We ran PET-MAD-S 1.6 (machine-learned potential) on Mg2CdHg2Te5 [C222] and found that its isotropic shear modulus μ (Hill approximation) is 10.68 GPa, its polycrystalline Young's modulus (Hill) is 29.28 GPa, its highest Γ-point phonon frequency of the simulation cell is 274.5 cm⁻¹, its mixing energy relative to Mg<sub>2</sub>Cd<sub>3</sub>Te<sub>5</sub> and Mg<sub>2</sub>Hg<sub>3</sub>Te<sub>5</sub> in the I-4m2 structure is 0.698 meV atom⁻¹, its VRH Poisson's ratio is 0.370 and its polycrystalline longitudinal sound velocity is 3.005 km s⁻¹.
We ran EAM (force field) on CuAl<sub>11</sub>(1 0 0) [C2/m, No. 12] (14.5 Å film) and found that its γ<sub>surf</sub> is 0.99 J/m².
We ran LDA on a vanadium-for-Sn substitution (next to 4 S and 2 Se) in Nb<sub>2</sub>Sn<sub>3</sub>S<sub>6</sub>Se<sub>4</sub> [P1, No. 1] (1 in 6) (remark: doubtful: the moment doesn't fit the electron count, so bands are partly filled on this k-mesh) and found that its computed E<sub>gap</sub> (HOMO-LUMO) is 0.000 eV.
When In<sub>2</sub>SeS<sub>4</sub> [C2/m, No. 12] is calculated with rev-vdW-DF2, the electron effective mass m* is 0.29 m_e.
We ran HSE06 on In2Al5P5As2 [R3m] and found that its computed largest eigenvalue gap in the neighborhood of the Fermi level is 1.771 eV and its computed E<sub>gap</sub> (HOMO-LUMO) is 1.771 eV.
We ran LDA on a (100) thin film of Pd<sub>8</sub>Ag (about 8 Å thick ({110} on the underlying cubic axes), with Au for the outermost Pd) and found that its electronic density of states near the Fermi level (within about 0.2 eV) is 1.028 states/eV per atom.
When Pd substituting for Ir (site 3 of 4) in Hf2ZrIr9 [P4/mmm] (2.78% Pd) is calculated with r2SCAN, the electronic density of states near the Fermi level (within about 0.4 eV) is 0.683 states/eV per atom.
When a Zr-for-Hf substitution (Zr<sub>Hf</sub>) in Hf<sub>4</sub>AlP [I422, No. 97] (1 in 16) is calculated with r2SCAN, the ΔE<sub>sub</sub> is -0.08 eV.
When Mg<sub>2</sub>CoSn [P6<sub>3</sub>/mmc, No. 194] is calculated with PBEsol, the enthalpy of formation is -0.14 eV per atom.
When CdSe [C2, No. 5] is calculated with MACE-MPA-0 (machine-learned potential), the average volume per atom is 26.6 Å³ per atom. In experiments on CdSe (P63mc), the volume is 28.05 Å³/atom (diffraction).
We ran BEEF-vdW on TiAgIn(1 0 0) [C2/m, No. 12] (14.3 Å film) and found that its computed electronic band gap is 0.00 eV.
We ran MACE-MPA-0 (machine-learned potential) on LaFeSnN [P4/nmm, No. 129] and found that its average volume per atom is 17.9 Å³ per atom.